Hf2O6W (Cmmm, no. 65) by r2SCAN → ρ_calc 9.64 g/cc, cohesive energy (E_coh) 7.28 eV atom⁻¹, density of states at the Fermi level 0.053 per eV per atom
As2Au3KNa2 (R-3m, no. 166) by r2SCAN → computed band gap 0.42 eV
Cl4CrRb2 (I4/mmm, no. 139) by r2SCAN+U → volume per atom 29.1 Å³ per atom; vs observed: volume 29.78 Å³/atom (diffraction)
I2Pb (Fm-3m, no. 225) by PBE → volume per atom 42.1 Å³ per atom; vs observed: I2Pb (R-3m): volume 41.84 Å³/atom (diffraction)
As2Ca3 (P-4m2, no. 115) by r2SCAN → ε∞ (r2SCAN) 5.48
HRbTe2V2 (P4/mmm, no. 123) by r2SCAN+rVV10 → ρ_calc 5.29 g/cc, cohesive energy (E_coh) 3.76 eV atom⁻¹
BaGaGeH (P3m1, no. 156) by PBE → magnetic moment per atom 0.00 μ_B/atom
RhRuSbSc (P4/nmm, no. 129) by r2SCAN → volume per atom 16.2 Å³ per atom
BeLiN (P2_1/c, no. 14), gap: HSE06, wavelength: 589, thickness: 500 by r2SCAN+rVV10 with independent particles and HSE06's gap, at 589 nm → refractive index at 589 nm (for photon energies below the direct gap) 2.04, Δn at 589 nm (for hν < direct Eg) 0.091
F9Fe2K2Rb3 (C2/c, no. 15) by r2SCAN+U → magnetic moment per atom 0.00 μ_B/atom
He2NiO2 (R-3m, no. 166) by r2SCAN+rVV10 → computed band gap 1.52 eV
OsSBr7 (Cm) by r2SCAN+rVV10 → volume per atom 30.4 Å³ per atom
Ca3Cr2La3N7 (R3, no. 146) by r2SCAN → enthalpy of formation -1.22 eV atom⁻¹
Ca3Cl2Fe2O5 (Fmm2, no. 42) by r2SCAN → magnetic moment per atom 0.00 μ_B/atom
Lu2Mg5S8 (Immm, no. 71) by r2SCAN → enthalpy of formation -1.85 eV atom⁻¹
Gd2HfN4U (R3m, no. 160) by r2SCAN → ρ_calc 11.58 g/cc, cohesive energy (E_coh) 6.64 eV atom⁻¹, density of states at the Fermi level 0.29 per eV per atom
Mn3PtZn (P2_12_12_1, no. 19) by r2SCAN → largest atomic magnetic moment 4.00 μ_B, saturation magnetisation μ_0M_s 0.00 T, absolute DOS spin polarization at EF 0.0 %, energy of the lowest non-ferromagnetic order relative to the ferromagnetic state -120 meV per magnetic atom
Ba2IrO4 (I4/mmm, no. 139) by r2SCAN → enthalpy of formation -2.13 eV atom⁻¹
Al2H3O12P3 (P1, no. 1) by r2SCAN → computed minimum direct band gap 6.30 eV
Cs2GeI6 (Fm-3m) by r2SCAN → enthalpy of formation -0.93 eV atom⁻¹
AgCoCsF6 (P4_1, no. 76) by r2SCAN → magnetic moment per atom 0.00 μ_B/atom
HgVF6 (P-1) by r2SCAN+U → enthalpy of formation -2.49 eV atom⁻¹
Be2LiMnN4 (Pmn2_1, no. 31) by PBE → volume per atom 9.0 Å³ per atom
P2Ru2Sr (I4/mmm, no. 139) by r2SCAN → ρ_calc 6.34 g/cc, energy relative to competing phases -221 meV per atom, cohesive energy (E_coh) 5.28 eV atom⁻¹, density of states at the Fermi level 0.31 per eV per atom